MgLaAuZn in Imm2, orthorhombic was studied in DFT-HSE06, where its volume equals 22.7 Å3/atom. W<sub>3</sub>Cr in Fm-3m, cubic was studied in DFT-r2SCAN, where its formation energy equals 0.12 eV per atom. Ga<sub>2</sub>Al<sub>3</sub>O<sub>8</sub> in C2/m, monoclinic (-1% biaxial strain parallel to (010)) was studied in DFT (LDA), where its density of states N(E) averaged over approximately E<sub>F</sub> ± 0.4 eV equals 0.372 states/eV per atom. Within Tersoff (force field), hexagonal-diamond Ge in P6<sub>3</sub>/mmc, hexagonal (uniaxial strain ∥ [1-100]: +3%, transverse dimensions constant) is found to have a ΔE vs. the undeformed cell of 9.567 meV/atom and a σ (uniaxial, tension positive) of 4.418 GPa. Within r2SCAN+SOC, Cu<sub>4</sub>Si in Cmmm, orthorhombic is found to have a volume of 12.8 Å3/atom. ordered Sc<sub>0.5</sub>Al<sub>0.5</sub>N in R-3m, rhombohedral (+3% biaxial strain parallel to (0001)) was studied in DFT-PBEsol, where its ΔE vs. the undeformed cell equals 28.57 meV/atom and its avg. in-plane stress (+ = tension) equals 15.09 GPa. Within TM, In<sub>2</sub>GaAlN<sub>4</sub> in P3m1, trigonal is found to have a calculated minimum direct band gap of 0.344 eV. Within DFT-r2SCAN, LaRhP in P6<sub>3</sub>/mmc, hexagonal (remark: doubtful: the average over energy may be far from the value at the Fermi level itself, and can even change the other way) is found to have a density of states N(E) averaged over approximately E<sub>F</sub> ± 0.2 eV of 0.822 states/eV per atom. Ba<sub>4</sub>SiGeO<sub>8</sub> in Pmn2<sub>1</sub>, orthorhombic (under 16 GPa pressure) was studied in optB88-vdW, where its calculated minimum direct band gap equals 5.318 eV. Within DFT-PBEsol, La<sub>3</sub>Zn<sub>2</sub>Si in Cmmm, orthorhombic (constrained to the La<sub>3</sub>Zn<sub>2</sub>Ga lattice) is found to have a λ of 0.797 and a 300 K electron mean free path of 2.206 nm. Au<sub>2</sub>Sc<sub>2</sub>SeS<sub>3</sub> in Cm, monoclinic was studied in DFT (LDA), where its directional harmonic mean hole mass ⟨1/m<sub>h</sub>*⟩⁻¹ equals 0.843 m₀. Within TM, NbWSbP in Imm2 is found to have a density of states N(E) averaged over approximately E<sub>F</sub> ± 0.2 eV of 0.423 states/eV per atom and an average Fermi velocity of 4.698 10⁵ m/s. Within B1WC, YScIn<sub>2</sub>N<sub>4</sub> in I-4m2, tetragonal is found to have a calculated minimum direct band gap of 2.278 eV. Within TPSS, BaSrIn2O6 in Fm-3m is found to have a calculated energy gap of 0.00 eV. Within DFT-HSE06, LiInO<sub>2</sub> in R3m, rhombohedral is found to have a calculated energy gap of 3.70 eV. When LiInO2 (tetragonal, I41/amd) is measured, the band gap is 4.0 eV (powder, UV-vis diffuse reflectance). Within PET-OMat-S (machine-learned potential), Ga2AlAsSb2 in P3m1 (+0.75% uniaxial strain along [0001]) is found to have a volume of 28.2 Å3/atom. Within DFT-HSE06, ordered Mg<sub>0.25</sub>Hg<sub>0.75</sub>S in P3m1, trigonal ([1-100]–[0001] shear strain: +2.25%) is found to have an average nearest-neighbor distance of 2.522 Å, a d<sub>min</sub>(Mg–first shell) of 2.463 Å and a longest Mg bond length in the first coordination shell of 2.494 Å. Sc<sub>2</sub>Te<sub>2</sub>S in C2/c, monoclinic was studied in DFT-HSE06, where its formation energy referenced to the C2/c phases of Sc<sub>2</sub>S<sub>3</sub> and Sc<sub>2</sub>Te<sub>3</sub> equals 64.09 meV/atom. Within N12, LiCd<sub>2</sub>InTe<sub>2</sub>Se<sub>2</sub> in Fmm2, orthorhombic is found to have a bulk modulus B<sub>0</sub> of 34 GPa. MgLu<sub>3</sub>O in Pm-3m, cubic was studied in PET-OMAD-S (machine-learned potential), where its shear modulus (VRH average) equals 38.80 GPa, its Young's modulus (Voigt–Reuss–Hill average) equals 99.50 GPa, its elastic stiffness c11 equals 110.7 GPa, its elastic stiffness c12 equals 58.90 GPa, its elastic stiffness c44 equals 50.86 GPa and its Poisson's ratio ν<sub>H</sub> in the Hill approximation equals 0.282. TaTe<sub>2</sub>H in R3m, rhombohedral was studied in SCAN, where its calculated minimum direct band gap equals 1.835 eV. MoSi2-type AlAu<sub>2</sub> was studied in DFT-r2SCAN, where its density of states N(E) averaged over approximately E<sub>F</sub> ± 0.2 eV equals 0.225 states/eV per atom and its average Fermi velocity equals 12.25 10⁵ m/s. Na<sub>2</sub>TaBiO<sub>6</sub> in R3, rhombohedral was studied in DFT-PBEsol, where its wavenumber of the lowest-lying optical phonon at the Brillouin zone centre (negative if imaginary) equals 39.81 cm-1, its mean electronic dielectric constant ε<sub>∞</sub> equals 5.954, its polarization-averaged long-wavelength refractive index equals 2.440 and its birefringence (n<sub>e</sub> − n<sub>o</sub>) equals 0.046. MnPt<sub>8</sub> in I4/mmm, tetragonal was studied in DFT-HSE06 (remark: doubtful), where its formation energy equals -0.30 eV per atom. BeSiAs2 in Pna21 was studied in SevenNet-0 (machine-learned potential), where its wavenumber of the lowest-lying optical phonon at the Brillouin zone centre (negative if imaginary) equals 73.63 cm-1. Within PBEsol+DMFT, TiPtSSe<sub>3</sub> in Pm, monoclinic (+1.5% biaxial strain parallel to (100)) is found to have a largest persistent d-electron local moment in the paramagnet of 0.000 μB and an instantaneous d-shell moment (maximum over sites) of 1.474 μB. MgSe in Cmc2<sub>1</sub>, orthorhombic was studied in DFT-PBEsol, where its bulk modulus B<sub>0</sub> equals 48 GPa. In experiments on MgSe (Fm-3m), the bulk modulus is 62.8 GPa (powder, energy-dispersive X-ray diffraction under pressure). RbAcS<sub>2</sub> in P6<sub>3</sub>/mmc, hexagonal was studied in DFT-PBEsol, where its wavenumber of the lowest-lying optical phonon at the Brillouin zone centre (negative if imaginary) equals 29.26 cm-1, its mean electronic dielectric constant ε<sub>∞</sub> equals 4.538, its polarization-averaged long-wavelength refractive index equals 2.130 and its birefringence (n<sub>e</sub> − n<sub>o</sub>) equals -0.222. NaBaAgPbSe4 in I-4 was studied in HISS, where its calculated energy gap equals 1.58 eV. Bi<sub>2</sub>Si<sub>2</sub>O<sub>7</sub> in C2/m, monoclinic (under 3 GPa pressure) was studied in DFT-HSE06, where its calculated energy gap equals 3.56 eV. CeTeH in P6<sub>3</sub>/mmc, hexagonal was studied in DFT-PBEsol, where its wavenumber of the lowest-lying optical phonon at the Brillouin zone centre (negative if imaginary) equals 95.32 cm-1. Within DFT-HSE06, Sn<sub>4</sub>Si<sub>3</sub>C in P3m1, trigonal (+0.75% biaxial strain parallel to (0001)) is found to have a volume of 24.5 Å3/atom.